DFT results

When Hf4RhCu [P4/mmm] is calculated with WC, the average DOS within approximately ±0.2 eV of the Fermi level is 0.597 states/eV per atom.
When V_S^0 (site 5 of 10) in Mo4TaS10 [#8] (30-atom supercell) is calculated with r2SCAN+SOC, the average DOS within approximately ±0.4 eV of the Fermi level is 0.235 states/eV per atom.
We ran r2SCAN-L on Ga4CuPt3Ca2 [#115] and found that its average DOS within approximately ±0.4 eV of the Fermi level is 0.483 states/eV per atom.
We ran DFT (r2SCAN) on V_Ru^0 in RuNb3 [#223] (32-atom supercell) and found that its average DOS within approximately ±0.4 eV of the Fermi level is 0.806 states/eV per atom.
We ran HISS on a (0 1 0)-oriented surface of SnRh6Mg5 [#65] (13.1-Å-thick slab) (remark: doubtful) and found that its average DOS within approximately ±0.2 eV of the Fermi level is 0.373 states/eV per atom.
We ran DFT (r2SCAN) on Cd4Mg4S2AsTe5 [#5] (well-separated dopants) and found that its lattice constant a is 12.72 Å, its unit-cell parameter b is 12.70 Å, its unit cell dimension c is 13.69 Å and its shortest As–As distance is 7.556 Å.
When Sn3GeSi10 [#160] is calculated with PBE0-1/3, the theoretical largest spacing between adjacent energy levels near the Fermi level is 1.636 eV and the theoretical electronic gap between occupied and empty levels is 1.636 eV.
We ran DFT-PBEsol on Ga2Li2Se3S [#5] and found that its Poisson's ratio ν_H in the Hill approximation is 0.315, its longitudinal wave velocity of the polycrystalline aggregate is 4.062 km/s, its shear sound speed (polycrystalline) is 2.113 km/s and its Debye temperature (elastic) is 249.5 K.
We ran DFT-PBEsol on WZr3N6 [#36] and found that its lattice constant a is 8.530 Å, its unit-cell parameter b is 10.83 Å and its unit cell dimension c is 5.294 Å.
We ran rev-vdW-DF2 on Se [#15] and found that its cell volume per atom is 27.9 Å³ per atom. In experiments on Se (P21/c), the volume is 29.25 Å³/atom (150 K, diffraction).
When a (11-20)-oriented surface of CuLi3Cl4 [#160] (3.8-Å-thick slab) is calculated with r2SCAN+D3(BJ), the EA is 2.18 eV.
When Au_Al in AlN (1 out of 36) is calculated with SOGGA, the net spin magnetisation per cell is 2 μ_B and the largest local spin magnetic moment μ_spin is 0.547 μ_B.
When a (10-10)-oriented surface of Ni3Ta2Ge [#194] (8.4-Å-thick slab) is calculated with DFT (r2SCAN), the surface energy γ is 2.75 J m⁻².
When the (110) surface of TiNbMo2 [Fm-3m] (6.7 Å film) is calculated with DFT (r2SCAN), the theoretical bandgap energy is 0.00 eV.
We ran LDA (VWN) on Nb2Li2Se3S [#156] and found that its theoretical largest spacing between adjacent energy levels near the Fermi level is 0.562 eV and its theoretical electronic gap between occupied and empty levels is 0.562 eV.
We ran DFT (r2SCAN) on Ca4SrBaP4 [#12] and found that its average distance from Ba to its 6 nearest neighbors is 3.368 Å and its average distance from Sr to its 6 nearest neighbors is 3.341 Å.
We ran PET-OMAD-S (machine-learned potential) on Mg4Sr [#87] and found that its lowest zone-center optical phonon frequency (negative if imaginary) is 67.00 cm^-1.
We ran PBEsol+D3(BJ) on a 2D form of AgSCO3F3 [#148] (thickness of 2 layers) and found that its electron effective mass is 1.35 m0.
When a neutral Y vacancy in Sr3Mg4Y [P4/mmm] (32-atom cell, from the pure elements) is calculated with SevenNet-0 (machine-learned potential), the energy of formation is 0.92 eV.
We ran DFT-PBEsol on Ba substituting for Ti in Ti2C [Fd-3m] (3.12% Ba) and found that its average DOS within approximately ±0.4 eV of the Fermi level is 0.564 states/eV per atom.
When Ag substituting for W in scheelite-type BaWO4 [I41/a] (1 in 8) is calculated with AM05, the net spin magnetisation per cell is 3 μ_B and the largest local spin magnetic moment μ_spin is 0.513 μ_B.
We ran DFT (LDA) on a (0 1 0)-oriented surface of BiY2SbO8 [#65] (3.6-Å-thick slab) and found that its E_vac − E_VBM is 6.03 eV.
When As_Sb in Ag3SbSe3 [#148] (1 out of 4) is calculated with hybrid DFT (HSE06), the theoretical largest spacing between adjacent energy levels near the Fermi level is 1.006 eV and the theoretical electronic gap between occupied and empty levels is 1.006 eV.
We ran DFT (r2SCAN) on a (0 1 0)-oriented surface of AuSc4Se3 [#13] (7.7-Å-thick slab) and found that its average DOS within approximately ±0.2 eV of the Fermi level is 0.994 states/eV per atom.